First-principles data

Task: estimate the HSEsol result for the (11-20) surface of Zn2SeTe [P3m1] (8.3 Å film).
Answer: calculated band-gap energy 2.83 eV
As measured, bulk ZnSe0.5Te0.5 (alloy, F-43m) has a band gap of 2.12 eV.

Task: estimate the GGA-PBEsol result for the (010) surface of IrWO5 [Amm2] (5.9 Å film).
Answer: ⟨d_NN⟩ 1.885 Å, distance between the top and bottom atomic planes of the slab 4.747 Å and min. internuclear distance 1.822 Å

Q: What does GGA-PBE give for a (001)-oriented slab of TiSi2 (approximately 7 Å thick)?
A: The average DOS within approximately ±0.2 eV of the Fermi level is 0.459 states/eV per atom.

Task: estimate the GGA-PBEsol result for GaAl2InO6 [R3, No. 146].
Answer: average ε_∞ 3.952, zero-frequency electronic refractive index (directional average) 1.988 and optical birefringence (extraordinary minus ordinary) -0.045

Q: What does GGA-PBEsol give for AlInB4N3P3 [Cm]?
A: The E_form is -0.26 eV/atom.

Task: estimate the r2SCAN+D3(BJ)-ATM result for a (10-10)-oriented Bi2Se surface [P-3m1, No. 164] (10.8 Å thick film) (remark: doubtful).
Answer: average DOS within approximately ±0.2 eV of the Fermi level 0.215 states/eV per atom

Task: estimate the GGA-PBEsol result for a (010)-oriented PdSe2 surface [Pa-3, No. 205] (12.5 Å thick film).
Answer: workfunction 5.01 eV
When PdSe2 (puckered pentagonal layered, Pbca) is measured, the work function is 4.88 eV (film, 20 layers, Kelvin probe force microscopy).

Task: estimate the LDA result for a two-dimensional crystal of VPt3Se8 [P-3m1, No. 164] (2 layers thick).
Answer: average DOS within approximately ±0.2 eV of the Fermi level 0.344 states/eV per atom, DOS spin polarization near E_F 71.25 % and maximum site-projected spin moment 1.467 μB